Computed values

[RPBE] Ir5PtBeZnAl4 (Imm2), (010) surface: adsorption energy of atomic hydrogen at the GGA-RPBE level = -0.57 eV, adsorption energy of OH calculated with the RPBE functional = -0.42 eV, RPBE ΔΔE_ads (H − OH) = -0.15 eV
[r²SCAN] In2SnN2 (P63/mmc), (0001) surface: vacuum work function = 3.3 eV
[r²SCAN] (106)-oriented tetragonal Zn3Al6SiP4Se8 surface (No. 121): surface energy per unit area = 0.8 J/m²
[r²SCAN+rVV10] CoTa2Te6 (C2/m) (remark: the magnetic order is undecided): max. atomic moment = 1.02 μ_B, spontaneous magnetization = 0.00 T, abs(P(EF)) = 0.00 %, min(E_non-FM) − EFM = -2.4 meV per magnetic atom
[r²SCAN+rVV10] Pb9Nb5Se19 (Amm2), no spin: formation energy per atom = -0.8 eV/atom
[r²SCAN] hexagonal Hf4PbO2 (No. 194): formation energy per atom = -1.4 eV/atom
[r²SCAN] cubic Mg2Sn: magnetization M = 0.0 μB per atom
[r²SCAN] tetragonal Ba2Ti5O9 (No. 123): bulk modulus K = 185 GPa
[r²SCAN] (010)-oriented monoclinic Mg3Sc2GeS4 surface (No. 8): IP = 4.5 eV
[r²SCAN] rhombohedral Hf2BO (No. 166): bulk modulus K = 191 GPa
[r²SCAN] Rb2Si2O5 (Ibam): mass density = 3.23 g/cc, E_hull (compound itself excluded from the hull) = 58 meV/atom, cohesive energy = 5.45 eV/atom [lab value: Rb2Si2O5 (amorphous): density 3.275 g/cm³]
[r²SCAN+rVV10] orthorhombic antiperovskite Ba3GeO: magnetization M = 0.0 μB per atom
[r²SCAN+U+rVV10] Ni(N2)(NO3)2 (Pc) (remark: the magnetic order is undecided): max. atomic moment = 1.71 μ_B, spontaneous magnetization = 0.16 T, min(E_non-FM) − EFM = 0.0 meV per magnetic atom
[r²SCAN] NiWO4 (P2/c): bulk modulus K = 175 GPa [lab value: bulk modulus 137 GPa (monoclinic wolframite, powder, high-pressure synchrotron XRD)]
[r²SCAN+rVV10] Hf3Ge7TcSiF32 (Pm): formation energy per atom = -2.9 eV/atom
[r²SCAN] hexagonal HfMoB2C (No. 187): magnetization M = 0.0 μB per atom